Simulation summary

BaCaAsF, slab model of the (101) surface, ~8 Å thick, indexed on the ordered crystal's axes, outermost Ca replaced by Cd / HSE06 / computed smallest direct gap 2.036 eV
Bi<sub>2</sub>OS<sub>2</sub> (C2/m), atomically thin sheet, 2-layer / LDA / computed smallest direct gap 1.700 eV [lab value: bulk Bi2OS2 (tetragonal layered, CeOBiS2 type, P4/nmm): band gap = 0.99 eV (powder, diffuse reflectance)]
Tl<sub>2</sub>ZnF<sub>4</sub> (001) (I4/mmm), film thickness 13.8 Å / HISS / computed smallest direct gap 5.507 eV
aluminum(III) oxide (Al<sub>2</sub>O<sub>3</sub>) (C2/c) / optB86b-vdW / computed smallest direct gap 4.766 eV [lab value: Al2O3 (hR10, R-3c): band gap = 8.7 eV (ceramic, >99% purity)]